Crystal & Space group & Case & Functional & Remark & Result & measured \\
\hline
orthorhombic AuSrBaN & Cmcm & - & r2SCAN+rVV10 & - & calculated min. direct gap 0.20 eV; calculated band gap with SOC 0.16 eV & - \\
tetragonal PtMnTi2 & P4/mmm & - & r2SCAN & - & plasma frequency 4.7 eV; rms electron speed at E_F 0.43 ×10⁶ m/s; ω_log 14 meV; ħω̄_2 20 meV; EPC constant λ × second moment of the phonon energy ⟨ω²⟩ 210 meV²; phonon energy at 50% of the integrated e-ph coupling strength λ 11 meV & - \\
orthorhombic Zr2PrF11 & Ibam & - & r2SCAN & 4f levels left out & calculated band gap 6.74 eV & - \\
perovskite InBiO3 & Pna2_1 & In 3d, reference: indium, in space group 139 & r2SCAN & - & E_B referred to the valence-band maximum (VBM) 442.87 eV; BE shift -1.03 eV; initial-state contribution to the binding energy shift -2.53 eV; screening contribution to the core-level shift 1.50 eV & - \\
A-site-ordered spinel Cr4InCuSe8 & - & T/K = 600 & r2SCAN & - & force from third-order IFCs as % of that from second-order IFCs at classical thermal displacements 24; percent of heat-carrying phonon scattering due to four-phonon processes 13; coherences' conductivity κ_C as a percentage of total lattice thermal conductivity 7 & - \\
orthorhombic NiSiTe & Pca2_1 & - & HSE06 + spin-orbit coupling & - & intrinsic electrical conductivity in the c direction divided by the relaxation time at 300 K 38 ×10¹⁸ per Ω m s; intrinsic electrical conductivity in the c direction divided by the relaxation time at 600 K 43 ×10¹⁸ per Ω m s; intrinsic electrical conductivity in the c direction divided by the relaxation time at 900 K 50 ×10¹⁸ per Ω m s & - \\
monoclinic Ba2LaC3O9F & P2_1/m & - & r2SCAN & - & electronic contribution to the dielectric constant 2.93; phonon contribution to the static permittivity 6.61; index of refraction 1.71; linear birefringence 0.155; below-gap reflectance 0.069; α_el 20.4 Å³ per formula unit & - \\
tetragonal ZnBeGe2As4 & I-42m & T/K = 300 & r2SCAN & - & frequency at 50% cumulative lattice thermal conductivity for 100 nm grains 80 cm^-1; frequency at 90% cumulative lattice thermal conductivity for 100 nm grains 172 cm^-1 & - \\
monoclinic Sr5As2P6 & C2/m & - & r2SCAN + spin-orbit coupling & The undoped crystal's own electrons and holes change the coefficient by 10 μV/K or more up to 10¹⁸ per cm³ at 900 K, and the second set's often at heavier doping and lower temperature too. Those values hang on the gap, and on giving electrons and holes the same relaxation time. r2SCAN usually makes a gap too narrow. HSE06 gives these bands a gap of 1.70 eV & intrinsic thermopower at 900 K with a scattering rate proportional to the density of states -431 μV K⁻¹ & - \\
tetragonal CaSr4S5 & I4/mmm & - & r2SCAN and r2SCAN+rVV10 & - & electronic contribution to the dielectric constant 4.36; phonon contribution to the static permittivity 6.50; index of refraction 2.09; linear birefringence 0.001; below-gap reflectance 0.124; α_el 33.3 Å³ per formula unit & - \\
orthorhombic Na2B2S5 & Pnma & - & r2SCAN & without LO-TO splitting & top zone-centre optical mode 982 cm^-1 & - \\
orthorhombic NbInB2O6 & Pmn2_1 & - & r2SCAN & has imaginary modes & static dielectric constant ε_0 21.5 & - \\
6H-ZnS & - & - & r2SCAN & - & highest electromechanical coupling k² in the thickness-shear mode 0.4 %; max. e31,f (clamped film) 0.15 C/m2; largest piezoelectric energy harvesting (PEH) figure of merit 0.3 GPa & - \\
half-Heusler TiPtSn & F-43m & - & r2SCAN + spin-orbit coupling & The undoped crystal's own electrons and holes change the coefficient by 10 μV/K or more up to 10¹⁸ per cm³ at 600 K and up to 10¹⁹ at 900 K, and the second set's often at heavier doping and lower temperature too. Those values hang on the gap, and on giving electrons and holes the same relaxation time & Seebeck coefficient α at 600 K without doping -42 μV K⁻¹; Seebeck coefficient α at 900 K without doping 36 μV K⁻¹ & - \\
monoclinic NbCoO4 & C2/m & T/K = 600 & r2SCAN+U & - & lattice contribution to the thermal conductivity 12 W m⁻¹ K⁻¹; isotopically pure κ_ph 12 W m⁻¹ K⁻¹; phonon thermal conductivity for a grain size of 100 nm 8.0 W m⁻¹ K⁻¹; lattice component of thermal diffusivity 3.8 mm²/s; C_V 3.18 MJ/(m³ K); mode-heat-capacity-weighted average anharmonic linewidth as a percentage of frequency 1.8 & - \\
triclinic MgGe2O5 & P-1 & - & r2SCAN & - & electronic contribution to the dielectric constant 3.54; phonon contribution to the static permittivity 8.33; index of refraction 1.88; linear birefringence 0.063; below-gap reflectance 0.094; α_el 8.87 Å³ per formula unit & - \\
Sr4SnSe5 & I4 & at 600 K & r2SCAN+rVV10 & - & wavenumber below which vibrational modes carry 50% of the heat current 38 cm^-1; wavenumber below which vibrational modes carry 90% of the heat current 119 cm^-1 & - \\
monoclinic RuBiO4 & C2/c & - & r2SCAN & - & vibrational free energy F_vib at T = 50 K 62 meV atom⁻¹; vibrational free energy F_vib at T = 100 K 60 meV atom⁻¹; vibrational free energy F_vib at T = 200 K 50 meV atom⁻¹; vibrational free energy F_vib at T = 298 K 31 meV atom⁻¹; vibrational free energy F_vib at T = 600 K -62 meV atom⁻¹; vibrational free energy F_vib at T = 1000 K -241 meV atom⁻¹ & - \\
cubic AlMg22La6 & Fm-3m & - & r2SCAN & - & ω_max 303 cm^-1; average phonon wavenumber 162 cm^-1; Debye temperature θ_D from the average phonon frequency 311 K; largest phonon DOS gap 18 cm^-1; zero-point energy correction 30.1 meV atom⁻¹; c_V(298 K) 0.489 J/g·K & - \\
cubic RhBiS & P2_13 & T/K = 600 & r2SCAN & - & frequency at 50% cumulative lattice thermal conductivity for 100 nm grains 55 cm^-1; frequency at 90% cumulative lattice thermal conductivity for 100 nm grains 79 cm^-1 & - \\
monoclinic ZrCu2Sr2Se5 & C2/m & - & r2SCAN & may be too low, without LO-TO splitting & ω_max 228 cm^-1 & - \\
tetragonal FeScC2 & P4/nmm & - & r2SCAN & - & pressure derivative of the highest mode frequency 3.9 cm-1/GPa; Gruneisen parameter of the highest phonon mode 0.54; lowest mode Grüneisen parameter γ_i, excluding modes below 50 cm-1 0.51; incompressibility 177 GPa & - \\
CdZn3O4 & P3m1 & - & r2SCAN & - & ω_max 581 cm^-1; frequency of the highest longitudinal optical (LO) mode at the Γ point 581 cm^-1; average phonon wavenumber 298 cm^-1; Debye temperature θ_D from the average phonon frequency 571 K; largest phonon DOS gap 108 cm^-1; zero-point energy correction 55.4 meV atom⁻¹ & - \\
rhombohedral In2ZnS4 & - & - & r2SCAN+rVV10 & - & atomic volume 22.7 Å3/atom & volume = 22.65 Å³/atom (diffraction) \\
tetragonal DySe2 & P4/nmm & p-type conduction & r2SCAN + spin-orbit coupling & The undoped crystal's own electrons and holes change the coefficient by 10 μV/K or more up to 10²⁰ per cm³ at 300 K, up to 10²¹ at 600 K and up to 10²¹ at 900 K, and the second set's often at heavier doping and lower temperature too. Those values hang on the overlap, and on giving electrons and holes the same relaxation time. r2SCAN can close a real gap & Seebeck coefficient α for a doping density of 1e+18/cm³ at 300 K 0 μV K⁻¹; Seebeck coefficient α for a doping density of 1e+19/cm³ at 300 K 0 μV K⁻¹; Seebeck coefficient α for a doping density of 1e+20/cm³ at 300 K 1 μV K⁻¹; Seebeck coefficient α for a doping density of 1e+21/cm³ at 300 K -1 μV K⁻¹ & - \\
tetragonal NbMnBa2O6 & I4/mmm & T/K = 300 & r2SCAN+U & - & lattice contribution to the thermal conductivity 6.6 W m⁻¹ K⁻¹; isotopically pure κ_ph 6.6 W m⁻¹ K⁻¹; phonon thermal conductivity for a grain size of 100 nm 4.7 W m⁻¹ K⁻¹; lattice component of thermal diffusivity 2.6 mm²/s; C_V 2.52 MJ/(m³ K); mode-heat-capacity-weighted average anharmonic linewidth as a percentage of frequency 2.0 & - \\
FeNi3 & P63/mmc & - & r2SCAN & - & ω_max 302 cm^-1; average phonon wavenumber 212 cm^-1; Debye temperature θ_D from the average phonon frequency 406 K; largest phonon DOS gap 0 cm^-1; zero-point energy correction 39.4 meV atom⁻¹; c_V(298 K) 0.393 J/g·K & FeNi3 (phase not stated): Debye temperature = 400 K (calorimetric, approximate value, specific heat) \\
rhombohedral ordered Cd0.8Zn0.2S & R3m & - & r2SCAN & - & peak center of the strongest Raman line 238 cm^-1; % of total integrated Raman intensity in the dominant peak 25; absolute Raman scattering efficiency of the strongest line 63 ×10⁻⁹ per cm per sr; spectrally integrated Raman efficiency (all bands) 250 ×10⁻⁹ per cm per sr; Tr(ε_∞)/3 5.51 & - \\
trigonal NiZnSrF6 & P-31c & - & r2SCAN+U & - & heat of formation -3.04 eV/atom & - \\
trigonal MnLa6Ge2S14 & P3 & - & r2SCAN & - & ω_max 434 cm^-1; frequency of the highest longitudinal optical (LO) mode at the Γ point 434 cm^-1; average phonon wavenumber 191 cm^-1; Debye temperature θ_D from the average phonon frequency 366 K; largest phonon DOS gap 58 cm^-1; zero-point energy correction 35.5 meV atom⁻¹ & - \\
trigonal CaSbAsO6 & P-31c & T/K = 600 & r2SCAN & - & lattice contribution to the thermal conductivity parallel to a 7.1 W m⁻¹ K⁻¹; lattice thermal conductivity along the b axis 7.1 W m⁻¹ K⁻¹; κ_L,c 2.7 W m⁻¹ K⁻¹ & - \\
monoclinic TaLaO4 & P2/c & - & r2SCAN & - & rms displacement of O along the a axis at 298 K 0.082 Å; square root of the b-axis mean-square displacement of O at 298 K 0.084 Å; u_rms of O along c at 298 K 0.084 Å & - \\